We ran vdW-DF3-opt2 on Janus PtSeS [P3m1] and found that its volume is 19.0 Å³/atom.
When GdI2 [P2/c] is calculated with r²SCAN+rVV10, the volume is 36.7 Å³/atom.
When Zr₂TiAl [Fm3̄m] is calculated with PBE, the volume is 19.9 Å³/atom.
When bismuth monotelluride (BiTe) [P3̄m1] is calculated with r²SCAN+rVV10, the volume is 34.9 Å³/atom. In experiments on it, the volume is 33.89 Å³/atom (diffraction).